DFT results

Q: What does r2SCAN give for ZnCo2O4 (P4122)?
A: The fraction of the positive contribution to thermal expansion canceled by modes with negative Grüneisen parameters at 300 K (r2SCAN) is 0.00 % and the r2SCAN full-QHA average linear CTE at 300 K is 6.6 ppm/K.

Q: What does r2SCAN give for antiperovskite Co3SnC (Pm-3m)?
A: The fraction of the positive contribution to thermal expansion canceled by modes with negative Grüneisen parameters at 300 K (r2SCAN) is 0.00 %, the r2SCAN full-QHA average linear CTE at 300 K is 11.0 ppm/K and the high-temperature α_V·B_T (r2SCAN estimate) is 7.49 MPa/K.

Task: estimate the r2SCAN result for Mg4CdS5 (Cmc21).
Answer: fraction of the positive contribution to thermal expansion canceled by modes with negative Grüneisen parameters at 300 K (r2SCAN) 32 %, r2SCAN full-QHA average linear CTE at 300 K 5.4 ppm/K and mean linear CTE mismatch with 17 × 10⁻⁶/K at 300 K (r2SCAN) 11.7 ppm/K

Task: estimate the r2SCAN result for orthorhombic BeGaBO4 (I212121).
Answer: fraction of the positive contribution to thermal expansion canceled by modes with negative Grüneisen parameters at 300 K (r2SCAN) 15 % and r2SCAN full-QHA average linear CTE at 300 K 3.3 ppm/K

Q: What does r2SCAN give for monoclinic SrCa3Sn4O12 (Pm)?
A: The fraction of the positive contribution to thermal expansion canceled by modes with negative Grüneisen parameters at 300 K (r2SCAN) is 0.00 %, the r2SCAN full-QHA average linear CTE at 300 K is 8.4 ppm/K, the maximum coefficient of linear thermal expansion in any direction at 300 K (r2SCAN) is 12.1 ppm/K, the minimum eigenvalue of the thermal expansion tensor at T = 300 K calculated with r2SCAN is 1.3 ppm/K, the coefficient of linear thermal expansion α along the lowest-expansion axis (300 K, r²SCAN) is 1.3 ppm/K and the spread in linear thermal expansivity among the three axes at 300 K calculated with r2SCAN is 10.8 ppm/K.

Task: estimate the r2SCAN result for monoclinic AlRhO3 (C2/m).
Answer: fraction of the positive contribution to thermal expansion canceled by modes with negative Grüneisen parameters at 300 K (r2SCAN) 7 % and r2SCAN full-QHA average linear CTE at 300 K 3.2 ppm/K

Task: estimate the r2SCAN result for monoclinic La2O2(O2) (C2/m).
Answer: fraction of the positive contribution to thermal expansion canceled by modes with negative Grüneisen parameters at 300 K (r2SCAN) 0.00 %, r2SCAN full-QHA average linear CTE at 300 K 10.0 ppm/K, maximum coefficient of linear thermal expansion in any direction at 300 K (r2SCAN) 16.0 ppm/K, minimum eigenvalue of the thermal expansion tensor at T = 300 K calculated with r2SCAN 2.4 ppm/K and coefficient of linear thermal expansion α along the lowest-expansion axis (300 K, r²SCAN) 2.4 ppm/K

Q: What does r2SCAN give for AuAlO2 (R-3m)?
A: The fraction of the positive contribution to thermal expansion canceled by modes with negative Grüneisen parameters at 300 K (r2SCAN) is 0.00 % and the r2SCAN full-QHA average linear CTE at 300 K is 7.4 ppm/K.

Task: estimate the r2SCAN result for rhombohedral Na7Sr8Mg9 (R-3m).
Answer: fraction of the positive contribution to thermal expansion canceled by modes with negative Grüneisen parameters at 300 K (r2SCAN) 0.00 %, r2SCAN full-QHA average linear CTE at 300 K 30.6 ppm/K and adiabatic temperature change with pressure dT_ad/dP (300 K, r2SCAN) 21.3 K/GPa

Q: What does r2SCAN give for γ-Mg2SiO4?
A: The fraction of the positive contribution to thermal expansion canceled by modes with negative Grüneisen parameters at 300 K (r2SCAN) is 0.00 % and the r2SCAN full-QHA average linear CTE at 300 K is 6.8 ppm/K.
Experimentally, Mg2SiO4 (Fd-3m) has a linear thermal expansion coefficient of 10.2 10⁻⁶/K (293 to 973 K, X-ray powder diffraction).

Task: estimate the r2SCAN result for monoclinic AlSbO4 (P21/c).
Answer: fraction of the positive contribution to thermal expansion canceled by modes with negative Grüneisen parameters at 300 K (r2SCAN) 0.00 % and r2SCAN full-QHA average linear CTE at 300 K 5.2 ppm/K

Task: estimate the r2SCAN result for cubic Sc3TiCo4 (Im-3m).
Answer: fraction of the positive contribution to thermal expansion canceled by modes with negative Grüneisen parameters at 300 K (r2SCAN) 0.00 %, r2SCAN full-QHA average linear CTE at 300 K 10.5 ppm/K and high-temperature α_V·B_T (r2SCAN estimate) 3.55 MPa/K